Na15Pb4 (I-43d): theory against experiment

Volume
- calculated, r²SCAN: 30.29 Å³/atom
- measured: 30.89 Å³/atom (diffraction)